First-principles data

r²SCAN run on SrPt2Zn3 (P6/mmm) finished: volume per atom = 18 Å3/atom
GGA-PBEsol run on Hf₂CSb (R-3m, No. 166), at the lattice parameters of Ti₂CSb finished: calculated band-gap energy = 0.0 eV
r²SCAN run on GaPdO₂ (P6₃/mmc, No. 194) finished: E_form = -1.4 eV/atom
HSE03 run on In₃Rh₂ (P-3m1, No. 164), external pressure of 8 GPa finished: electronic DOS in a window of about ±0.2 eV centered on the Fermi energy = 0.517 states/eV per atom
HSE06+D3 run on Tc₂CaO₈ (P-3m1, No. 164) (remark: doubtful: it relaxed to a cell whose proportions differ from the given one's by over 8%) finished: volume per atom = 17 Å3/atom
r²SCAN run on WTiC (P31m, No. 157) finished: electronic DOS in a window of about ±0.2 eV centered on the Fermi energy = 0.440 states/eV per atom
SCAN0 run on LaFCl₂ (C2/c, No. 15), at the lattice parameters of TbFCl₂ finished: calculated smallest direct gap = 7.495 eV
LC-ωPBE run on MgZn3S4 (C2/m), on the lattice of MgCd3S4 finished: calculated band-gap energy = 6.9 eV [experimental value: Zn0.75Mg0.25S (alloy, P63mc): band gap = 3.95 eV (film, 300 K, optical transmission)]
OFR2 run on BaScB2O6 (R-3) finished: E_form = -2.8 eV/atom
r²SCAN run on AlB₅N₆ (P3m1, No. 156), external pressure of 5 GPa (remark: without LO-TO splitting) finished: highest phonon wavenumber at q = 0 (without LO–TO splitting) = 1283 cm⁻¹
GGA-PBEsol run on ordered Cd₀.₂Hg₀.₂Zn₀.₆Te (Imm2, No. 44) finished: electron effective mass m* = 0.05 m0
GGA-PBEsol run on LaYRu2Co2B4 (C222) finished: speed of sound (longitudinal, polycrystalline) = 5.693 km s⁻¹, polycrystalline shear wave velocity = 3.257 km s⁻¹, elastic Debye temperature θD = 452.3 K
TM run on Zn₅Au (P-62m, No. 189), external pressure of 2.5 GPa finished: volume per atom = 14 Å3/atom
r²SCAN-L run on HgSbAs (R3m, No. 160) finished: calculated band-gap energy = 0.0 eV
SevenNet-0 (machine-learned potential) run on Al₂Pt₂Ba (I4/mmm, No. 139) finished: compression modulus = 73 GPa
HSE run on Sc₃La₂P₄As (Imm2, No. 44), biaxially strained by +1.6% in the (010) plane finished: calculated band-gap energy = 0.0 eV
DSH run on rhombohedral double perovskite TaBiBa₂O₆, external pressure of 20 GPa finished: calculated smallest direct gap = 3.812 eV [experimental value: TaBiBa2O6 (R-3): band gap = 3.2 eV (film, 40 nm, optical absorption)]
LDA run on Zn₃Rh₂La (P6/mmm, No. 191), [1-100] axis strained uniaxially by +2% finished: electronic DOS in a window of about ±0.2 eV centered on the Fermi energy = 0.501 states/eV per atom
r²SCAN+D3(BJ) run on SnTaZrS₆ (P3m1, No. 156), external pressure of 3 GPa finished: ΔV/V0 = -6.633 %
G0W0+BSE run on ferroelectric NbLiO₃ (R3c, No. 161), [0001] axis strained uniaxially by -1.2% finished: electron–hole binding energy of the lowest direct excitonic state = 0.715 eV, energy of the lowest optically active exciton = 5.084 eV, n(589 nm) with excitonic effects = 2.301 [experimental value: unstrained NbLiO3 (R3c): refractive index = 2.2 (average index)]
PET-OMat-S (machine-learned potential) run on Al₂CuAg (I-4m2, No. 119) finished: frequency of the lowest Γ-point optical mode (negative values denote imaginary frequencies) = 105.8 cm⁻¹
PET-MAD-S 1.6 (machine-learned potential) run on PtAg₂F₆ (R-3, No. 148) finished: elastic constant C44 = 9.37 GPa, Hill-averaged Poisson ratio = 0.371, speed of sound (longitudinal, polycrystalline) = 2.472 km s⁻¹, polycrystalline shear wave velocity = 1.120 km s⁻¹, elastic Debye temperature θD = 154.9 K
rVV10 run on AlInS₃ (Cmc2₁, No. 36) finished: calculated smallest direct gap = 1.638 eV
GAM run on AuRb₄Br₃ (Cmmm, No. 65), at the lattice parameters of Cs₄AuBr₃ finished: frequency of the lowest Γ-point optical mode (negative values denote imaginary frequencies) = 10.66 cm⁻¹